Within optB86b-vdW+U, potassium magnesium nickel fluoride (K4MgNi3F12) (No. 229) (remark: not the ground state) is found to have a largest single-site spin moment (m_max) of 1.859 Bohr magnetons.
Within DFT (LDA), sodium iron cobalt fluoride (Na2FeCoF6) (No. 12) is found to have a largest single-site spin moment (m_max) of 3.690 Bohr magnetons.
In experiments on NaCrS2 (O3-type layered, rhombohedral, R-3m), the ordered moment is 3 μB (for Cr, quoted experimental value). Within HSE03, sodium chromium sulfide (NaCrS2) (No. 164) is found to have a largest single-site spin moment (m_max) of 3.091 Bohr magnetons.
the (110) intermetallic Fe2CoNi surface (No. 47) (4.0 Å film) was studied in DFT (PBEsol), where its largest single-site spin moment (m_max) equals 2.785 Bohr magnetons.
the (001) orthorhombic CrB surface (5.8 Å film) was studied in DFT (PBEsol) (remark: doubtful: differences from other cells or methods may come from unequal k-meshes, smearings or other settings), where its largest single-site spin moment (m_max) equals 1.008 Bohr magnetons.
The (010) surface plane of titanium vanadium oxide (TiVO4) (No. 31) (7.4 Å film) was studied in DFT (PBE), where its largest single-site spin moment (m_max) equals 0.816 Bohr magnetons.
Within r2SCAN+rVV10, In substituting for Pb (4-fold site) in PbHfO3 (Pbam) (1 in 8) is found to have a largest single-site spin moment (m_max) of 0.155 Bohr magnetons.
In the lab, FeCo (Pm-3m) shows an ordered moment of 3 μB (CuZn type, for Fe, ordered state). intermetallic FeCo (No. 221) was studied in DFT (PBEsol), where its largest single-site spin moment (m_max) equals 2.685 Bohr magnetons, its direction-averaged Drude plasma frequency equals 6.352 eV and its product of resistivity and electron mean free path, averaged over directions equals 7.157 10⁻¹⁶ Ω m².
Within rev-vdW-DF2, NiTiO2Br2 (No. 25) is found to have a largest single-site spin moment (m_max) of 1.422 Bohr magnetons.
A sheet of V2Cl2FBr3 was studied in DFT (PBE), where its largest single-site spin moment (m_max) equals 1.554 Bohr magnetons.
A 2D sheet of nickel bromide (NiBr2) (No. 166) (2 layers) was studied in DFT (LDA), where its largest single-site spin moment (m_max) equals 1.344 Bohr magnetons.
A sheet of MnAsS3 was studied in DFT (r2SCAN) (remark: not the ground state; doubtful: the result may owe much to the strain of another method's geometry), where its largest single-site spin moment (m_max) equals 2.963 Bohr magnetons.
Within r2SCAN+D3(BJ)-ATM, the Ta_Mo defect in strontium zinc molybdenum oxide (Sr2ZnMoO6) (No. 87) (1 in 4) is found to have a largest single-site spin moment (m_max) of 0.091 Bohr magnetons.
Within HSEsol, a 2D sheet of GeCrTe3 (No. 148) (2 layers) is found to have a largest single-site spin moment (m_max) of 3.397 Bohr magnetons.
zinc copper aluminum oxide (ZnCuAl4O8) (No. 216) was studied in DFT (PBEsol), where its largest single-site spin moment (m_max) equals 0.606 Bohr magnetons and its mixing energy relative to CuAl2O4 and ZnAl2O4 in the I41/amd structure equals 2.529 meV per atom.
In the lab, CrF3 (R-3c) shows an ordered moment of 3 μB (for Cr, 4.2 K). Within vdW-DF, chromium fluoride (CrF3) (No. 167) is found to have a largest single-site spin moment (m_max) of 2.755 Bohr magnetons.